Au9Ag2NiIn3 (space group P3m1) by MACE-MPA-0 (machine-learned potential) -> average volume per atom 20.6 A^3/atom
Cs2SnBr3I3 (space group Fmm2) by PET-MAD-S 1.6+D3(BJ) (machine-learned potential) -> average volume per atom 39.3 A^3/atom
4H-SiC (space group P63mc) by Tersoff (force field) -> average volume per atom 10.4 A^3/atom; vs measured: SiC (R3m): volume = 10.33 Å³/atom (diffraction)
TaNbO5 (space group P2/m) by MACE-MPA-0 (machine-learned potential) -> average volume per atom 14.3 A^3/atom